{"formula": "hafnium zirconium niobium germanide (HfZrNb2Ge2)", "sg": "I4mm, No. 107", "xc": "LDA", "formation energy [eV per atom]": -0.73}
{"formula": "NiAs-type CrTe", "sg": "P6_3/mmc, No. 194", "xc": "MACE-MPA-0 (machine-learned potential)", "lowest Γ-point phonon frequency excluding acoustic modes (imaginary reported as negative) [cm-1]": 98.26}
{"formula": "NaBaSF", "sg": "P4/nmm, No. 129", "case": "+3.6% strain along [001], no Poisson relaxation", "xc": "r2SCAN", "theoretical energy band gap [eV]": 3.71}
{"formula": "tantalum niobium nitride (Ta3Nb2N5)", "sg": "P-6m2, No. 187", "xc": "PBEsol", "bulk elastic modulus [GPa]": 353}
{"formula": "magnesium cadmium mercury sulfide (MgCdHg3S5)", "sg": "R3m, No. 160", "case": "(10-10)-plane biaxial strain: -1.5%", "xc": "BEEF-vdW", "theoretical energy band gap [eV]": 0.23}
{"formula": "Mg2SiGeSe6", "sg": "R3, No. 146", "xc": "HSE06", "average volume per atom [Å^3/atom]": 21.7}
{"formula": "In3GaP2Sb2", "sg": "R3m, No. 160", "case": "(0001)-plane biaxial strain: +1.2%", "xc": "rev-vdW-DF2", "theoretical energy band gap [eV]": 0.00}
{"formula": "titanium tin oxide (TiSnO4)", "sg": "I4_1/amd, No. 141", "case": "in the unit cell of HfSnO4", "xc": "HSE06", "remark": "doubtful: two programs disagree under PBEsol; without LO-TO splitting", "highest phonon wavenumber at q = 0 (without LO–TO splitting) [cm-1]": 841}
{"formula": "LaLuV2O8", "sg": "I-4m2", "case": "+1% biaxial strain in the (001) plane", "xc": "PBEsol", "energy difference ΔE with respect to the unstrained lattice [meV per atom]": 1.858, "mean biaxial stress (tension positive) [GPa]": 2.109}
{"formula": "niobium tungsten sulfide (NbWS4)", "sg": "P2/m, No. 10", "xc": "r2SCAN+rVV10", "formation energy [eV per atom]": -0.96}
{"formula": "CaZrGeO5", "sg": "C2/c", "case": "+1.6% biaxial strain in the (001) plane", "xc": "r2SCAN", "remark": "without LO-TO splitting", "highest phonon wavenumber at q = 0 (without LO–TO splitting) [cm-1]": 847}
{"formula": "W2N", "sg": "P63/mmc", "xc": "BLYP", "average volume per atom [Å^3/atom]": 12.7}
{"formula": "Ta-Ru-Pt-Pd compound TaRuPtPd", "sg": "Pmmm, No. 47", "xc": "PBEsol", "isotropic aggregate VS [km/s]": 2.978, "θD from the mean sound velocity [K]": 402.6}
{"formula": "Zr-Mo-Rh compound Zr2MoRh", "sg": "Fm-3m, No. 225", "xc": "PET-OMAD-S (machine-learned potential)", "remark": "without LO-TO splitting", "highest phonon wavenumber at q = 0 (without LO–TO splitting) [cm-1]": 196}
{"formula": "Zr4GeSi", "sg": "I422, No. 97", "case": "(100)-plane biaxial strain: -4.5%", "xc": "MACE-MPA-0 (machine-learned potential)", "remark": "without LO-TO splitting", "highest phonon wavenumber at q = 0 (without LO–TO splitting) [cm-1]": 276}
{"formula": "silver aluminum telluride (AgAlTe2)", "sg": "I-42d, No. 122", "lab value": "volume 29.31 Å³/atom (diffraction)", "xc": "r2SCAN", "average volume per atom [Å^3/atom]": 30.7}
{"formula": "WNi6Zn", "sg": "P4/mmm", "case": "+1% biaxial strain in the (001) plane", "xc": "PBEsol", "average volume per atom [Å^3/atom]": 11.3}
{"formula": "PbSi3Ge4", "sg": "Pm, No. 6", "xc": "HLE17", "near-Fermi-level density of states (DOS, window half-width ≈ 0.2 eV) [states/eV per atom]": 0.008}
{"formula": "strontium iridium hydride (Sr2IrH5)", "sg": "I4mm, No. 107", "case": "uniaxial strain ∥ [001]: +2.4%", "xc": "GW (G₀W₀@HSE06)", "theoretical smallest direct gap [eV]": 1.937}
{"formula": "barium calcium telluride (BaCaTe2)", "sg": "R3m, No. 160", "xc": "RPA@r2SCAN", "formation energy [eV per atom]": -1.91}
{"formula": "La2FeAlO6", "sg": "I4/m", "xc": "r2SCAN", "remark": "not the ground state; without LO-TO splitting", "highest phonon wavenumber at q = 0 (without LO–TO splitting) [cm-1]": 738}
{"formula": "Ga2B5As2Sb5", "sg": "R3m, No. 160", "xc": "r2SCAN", "ρ [g/cm3]": 5.782, "average nearest-neighbour interatomic distance [Å]": 2.273, "unit cell dimension a [Å]": 3.776, "length of lattice vector c [Å]": 66.45, "mean B-site bond distance (CN = 4) [Å]": 2.275}
{"formula": "Ir-Sn compound IrSn2", "sg": "Fm-3m, No. 225", "xc": "r2SCAN", "formation energy [eV per atom]": -0.30}
{"formula": "Cd4MgS4Se", "sg": "R3m, No. 160", "case": "(11-20)-plane biaxial strain: +1.6%", "xc": "PBEsol+D3", "average volume per atom [Å^3/atom]": 24.5}